Compound & Symmetry & System & lab value & Functional & Cell volume per atom [A^3/atom] \\
\hline
tetragonal TaTiNi2Ge4 (tantalum titanium nickel germanide) & P4mm & at 10 gigapascals & - & DFT (LDA) & 13.3 \\
orthorhombic ordered In0.5Ga0.5N & Pmc2_1 & - & - & DFT-r2SCAN & 13.3 \\
K2Na2TiTe4 & C222 & -1% biaxial strain in the (100) plane & - & DFT-PBEsol & 38.5 \\
tetragonal Ti-Ir-Rh compound TiIrRh2 & P4/mmm & - & - & DFT-HSE06 & 13.9 \\
trigonal dimagnesium silicate & P-3m1 & uniaxial strain ∥ [1-100]: -1.2% & unstrained Mg2SiO4 (Pnma): volume = 10.33 Å³/atom (298 K, diffraction) & DFT-PBEsol & 10.4 \\
rhombohedral ordered InAs0.8Sb0.2 & R3m & - & - & DFT-PBEsol & 29.4 \\
rhombohedral molybdenum(III) chloride & R-3c & - & MoCl3 (C2/c): volume = 22.32 Å³/atom (diffraction) & r2SCANh & 22.6 \\
tetragonal Mo-Ir-Rh compound Mo2IrRh & P4/mmm & - & - & HSEsol & 14.1 \\
tetragonal YSnAs2 (yttrium tin arsenide) & P4/mmm & - & - & DFT (LDA) & 23.4 \\
Ag2Si & R-3m & - & - & optB88-vdW & 17.8 \\
rhombohedral ordered Ga0.5Al0.5P0.5As0.5 & R3m & uniaxial strain ∥ [0001]: -1% & - & PET-MAD-S 1.6+D3(BJ) (machine-learned potential) & 21.1 \\
orthorhombic MgZn2Te3 (magnesium zinc telluride) & C222_1 & - & - & DFT-PBEsol & 29.7 \\